Calculated properties

KSrRhF6 (P312), +0.5% biaxial strain in the (11-20) plane by DFT-LDA → computed E_g^dir 1.871 eV
LaScO3 (P21/m) by hybrid DFT (HSE06) → computed E_g^dir 5.415 eV [experiment: LaScO3 (Pnma): band gap 6.0 eV (onset of optical conductivity)]
TiAuGa (F-43m, no. 216) by DFT (r2SCAN) → computed E_g^dir 1.137 eV
Zr3TiSe8 (R-3m) by HSE06+D3(BJ) → computed E_g^dir 0.603 eV
Ba2HfPdO6 (Fm-3m, no. 225) by DD-RSH-CAM → computed E_g^dir 3.645 eV
Zr2N2O (I4/mmm, no. 139) by LAK → computed E_g^dir 2.550 eV
KAuBr2 (P63/mmc, no. 194), in the KAuCl2 lattice by DFT (r2SCAN) → computed E_g^dir 3.677 eV
ordered Cd0.25Hg0.25Zn0.5S (Cm, no. 8), uniaxially strained by +1.5% along [010], zero transverse strain by hybrid DFT (HSE06) → computed E_g^dir 2.022 eV
Sb3O4I (P4/mmm) by DFT (PBEsol) → computed E_g^dir 1.599 eV
SnCl3 (C2/m, no. 12) by HSEsol → computed E_g^dir 3.741 eV
Rb2AuCl (R-3m, no. 166) by DD-RSH-CAM → computed E_g^dir 4.550 eV
ordered Hf0.75Zr0.25Se2 (C2/m, no. 12) by HSEsol → computed E_g^dir 0.565 eV